{"compound": "Zr5SrBa4O15", "space_group": "Cmmm", "system": "(001) plane strained biaxially by +1.5%", "method": "rigid-ion Morse (force field)", "atomic volume [Å³/atom]": 15.1}
{"compound": "hcp Ru", "space_group": "P63/mmc", "system": "+3% biaxial strain in the (10-10) plane", "method": "DFT-PBE", "calculated band gap [eV]": 0.00, "experiment": "unstrained Ru (P63/mmc): band gap = 0 eV (a metal, no gap)"}
{"compound": "Ti2SiGe", "space_group": "C2/m", "method": "DFT-PBE", "compression modulus [GPa]": 123}
{"compound": "B2 cobalt aluminide", "space_group": "Pm-3m", "method": "RPBE", "atomic volume [Å³/atom]": 11.8}
{"compound": "Al2SeS", "space_group": "P6_3mc", "method": "PBEsol+D3", "calculated minimum vertical band gap [eV]": 2.239}
{"compound": "Sn2SiC", "space_group": "Pmm2", "method": "DFT-PBE", "ΔHf [eV atom⁻¹]": 0.46}
{"compound": "ZnCoFeSi", "space_group": "F-43m", "system": "3 GPa", "method": "DFT-PBE", "magnetization M [μB/atom]": 0.90}
{"compound": "lithium niobate (LiNbO3)", "space_group": "R3m", "method": "PET-MAD-S 1.6 (machine-learned potential)", "remark": "without LO-TO splitting", "top zone-centre optical mode [cm^-1]": 708, "experiment": "LiNbO3 (R-3): highest zone-centre phonon = 738 cm⁻¹ (powder, Raman scattering)"}